Crystal, Symmetry, Case, Functional, Remark, Result, lab value
UPS, #129, "(100) facet, thickness t = 9.3 Å", r2SCAN meta-GGA, -, theoretical band gap Eg 0.00 eV, "bulk UPS (P4/nmm): band gap = 0 eV (metallic, no gap)"
stannite Ag2CdGeSe4, #121, "point defect Mg_{Ag}, substitution level 1/8", rev-vdW-DF2, doubtful: it includes the strain energy of another functional's geometry, substitution energy E_sub -1.82 eV, -